* strontium calcium selenide (SrCaSe4) [No. 74]: hybrid DFT (HSE06) theoretical band gap 0.00 eV
* SiGeS4 [No. 82], biaxially strained by -2% in the (100) plane: DFT (r2SCAN) atomic volume 22.5 A^3/atom
* Li2NbVS4 [P-6m2]: DFT (PBEsol) mh* (harmonic average over directions) 0.826 m0, G_VRH 63.64 GPa, VRH Young's modulus 153.7 GPa, elastic stiffness c11 202.0 GPa, elastic stiffness c12 51.78 GPa
* beryllium sulfide (BeS) [No. 164]: M06-SX theoretical band gap 4.88 eV; vs experimental value: BeS (F-43m): band gap 5.5 eV
* scheelite-type ZrSiO4, biaxially strained by +1.5% in the (110) plane: hybrid DFT (HSE06) atomic volume 10.0 A^3/atom; vs experimental value: unstrained ZrSiO4 (I41/a): volume 9.81 Å³/atom (diffraction)
* Mg3PdAu5Zn3 [Imm2], +0.5% uniaxial strain along [100]: DFT-LDA near-Fermi-level density of states (DOS, window half-width ≈ 0.4 eV) 0.255 states/eV per atom
* magnesium mercury beryllium telluride (MgHg2Be2Te5) [No. 160]: DFT (r2SCAN) calculated density 6.010 g/cm³, average distance from each atom to its closest neighbor 2.607 Å, cell parameter a 4.369 Å, unit-cell parameter c 108.5 Å, ⟨dNN⟩ (Be site, 4-fold coordination) 2.571 Å
* intermetallic Fe5Pt4Mn [No. 123]: DFT (r2SCAN) near-Fermi-level density of states (DOS, window half-width ≈ 0.2 eV) 0.555 states/eV per atom, spin polarization near the Fermi level -41.70 %, maximum spin magnetic moment on a single atom 3.390 μB
* C26H16O2 [No. 14]: SCAN0 theoretical band gap 3.37 eV
* weberite Na2NiCrF7, -1.5% biaxial strain parallel to (001), zero out-of-plane strain: DFT (r2SCAN) maximum spin magnetic moment on a single atom 2.878 μB, elastic strain energy 3.951 meV atom⁻¹, average in-plane stress (σxx + σyy)/2 (tensile > 0) -2.869 GPa
* iron zinc titanium oxide (FeZnTi2O6) [No. 146]: DFT (r2SCAN) maximum spin magnetic moment on a single atom 3.679 μB
* Ta2GaC MAX phase, biaxially strained by -1% in the (0001) plane: DFT (r2SCAN) cell parameter a 3.077 Å, unit-cell parameter c 13.71 Å, calculated density 13.11 g/cm³, average distance from each atom to its closest neighbor 2.332 Å, distance from carbon to the closest atom in its first coordination shell 2.173 Å, maximum first-shell C–neighbour separation r_max 2.173 Å; vs experimental value: unstrained Ta2GaC (MAX phase, P63/mmc): a = 3.1, c = 13.57 Å; unstrained Ta2GaC (P63/mmc): density 13.05 g/cm³ (theoretical density from lattice parameters)
* intermetallic IrCo [No. 221], cell parameters taken from IrAl: DFT (r2SCAN) elastic stiffness c12 204.1 GPa, elastic stiffness c44 159.3 GPa, maximum spin magnetic moment on a single atom 2.325 μB, Voigt-Reuss-Hill Poisson ratio ν_VRH 0.323, aggregate compressional wave velocity VP 4.782 km s⁻¹, shear sound speed (polycrystalline) 2.447 km s⁻¹
* Zn2OCl2 [No. 70], uniaxial strain ∥ [001]: +1.5%: DFT (r2SCAN) theoretical band gap 2.94 eV
* Mg3Ag2P2S [No. 123]: LAK (remark: doubtful: it includes the strain energy of another functional's geometry) E_form -0.47 eV atom⁻¹
* intermetallic Pd2CoSn4 [No. 12]: DFT (r2SCAN) distance from palladium to the closest atom in its first coordination shell 2.695 Å, maximum first-shell Pd–neighbour separation r_max 3.371 Å
* ZrAu2Al [P63/mmc]: HSEsol near-Fermi-level density of states (DOS, window half-width ≈ 0.2 eV) 0.356 states/eV per atom
* intermetallic Ti3TaCo4 [No. 166]: EAM (force field) atomic volume 14.1 A^3/atom
* Al7As4Sb3 [No. 146], uniaxial strain ∥ [0001]: +1.6%: DFT (r2SCAN) mh* (harmonic average over directions) 0.249 m0, elastic strain energy 2.418 meV atom⁻¹, σ (uniaxial, tension positive) 1.897 GPa
* In4SiS3 [No. 65]: hybrid DFT (HSE06) theoretical band gap 0.00 eV
* Ti2Ta2SSe7 [No. 156], cell parameters taken from Hf2Ta2SSe7: optB88-vdW near-Fermi-level density of states (DOS, window half-width ≈ 0.4 eV) 0.506 states/eV per atom
* SiPH6F [R3m]: HSE06+D3 atomic volume 14.3 A^3/atom
* intermetallic Mn4Co3Ni [No. 139]: DFT (PBEsol) total magnetic moment per atom 2.11 Bohr magnetons per atom
* intermetallic CeV2 [No. 191]: hybrid DFT (HSE06) near-Fermi-level density of states (DOS, window half-width ≈ 0.2 eV) 1.078 states/eV per atom, mean Fermi velocity ⟨vF⟩ 3.371 10⁵ m/s